Simulation summary

monoclinic CrLiGe2O6 (P2_1/c, no. 14) was studied in HSE06+D3, where its spin moment of chromium equals 2.39 Bohr magnetons. As measured, it has an ordered moment of 2.33 μB (monoclinic pyroxene, low-temperature, powder, for Cr, neutron diffraction).

CsCl-type CsI (Pm-3m, no. 221) was studied in vdW-DF-cx, where its sound velocity, longitudinal equals 2.29 km/s, its v_T equals 1.37 km/s and its θ_D equals 126 K. When CsI (Pm-3m) is measured, the longitudinal speed of sound is 2.212 km/s (CsCl structure, polycrystal, derived from elastic constants and density, VRH average), the transverse speed of sound is 1.276 km/s (CsCl type, 286 K, Hill average of single-crystal elastic constants, ultrasonic pulse) and the Debye temperature is 127 K (CsCl type, 298 K).